Calculated properties

According to r²SCAN, AlAg4 [Immm, orthorhombic] (remark: without LO-TO splitting) has a top zone-centre optical mode of 210 1/cm.
At the GGA-PBEsol level, K2SiCl6 [Fm-3m, cubic] (remark: without LO-TO splitting) shows a top zone-centre optical mode of 420 1/cm.
According to rVV10, SnGeBi2S5 [R3m, rhombohedral] (remark: doubtful: differences from other cells or methods may come from unequal k-meshes, smearings or other settings; without LO-TO splitting) has a top zone-centre optical mode of 263 1/cm.
At the PET-MAD-S 1.6 (machine-learned potential) level, Au2LiCsF8 [Imm2, orthorhombic] (remark: without LO-TO splitting) shows a top zone-centre optical mode of 619 1/cm.
According to PET-OMat-S (machine-learned potential), InScN2 [P4mm, tetragonal] (remark: without LO-TO splitting) has a top zone-centre optical mode of 612 1/cm.
At the PET-OMAD-S (machine-learned potential) level, Al4BAs5 [R3m] (remark: without LO-TO splitting) shows a top zone-centre optical mode of 617 1/cm.
At the SevenNet-l3i5+D3(BJ) (machine-learned potential) level, Ga2SeS [R3m, rhombohedral] (under uniaxial strain of -1% in the [1-100] direction) (remark: without LO-TO splitting) shows a top zone-centre optical mode of 316 1/cm. Experimentally, unstrained GaSe0.5S0.5 (alloy, layered hexagonal, P63/mmc) has a highest zone-centre phonon of 340 cm⁻¹ (Raman spectroscopy).
According to r²SCAN, Mg2Zn2TeS3 [Cm] (remark: without LO-TO splitting) has a top zone-centre optical mode of 372 1/cm.
According to r²SCAN, TlCd2PN4 [Pmn2_1, orthorhombic] (remark: without LO-TO splitting) has a top zone-centre optical mode of 877 1/cm.
According to GGA-PBEsol, InLaTe2 [Amm2, orthorhombic] (remark: without LO-TO splitting) has a top zone-centre optical mode of 158 1/cm.
At the r²SCAN level, CuPtPd2 [P4/mmm, tetragonal] (remark: without LO-TO splitting) shows a top zone-centre optical mode of 229 1/cm.
At the GGA-PBEsol level, VMgO3 [Cmcm, orthorhombic] ((100) biaxial strain, ε = -0.8%) (remark: without LO-TO splitting) shows a top zone-centre optical mode of 994 1/cm.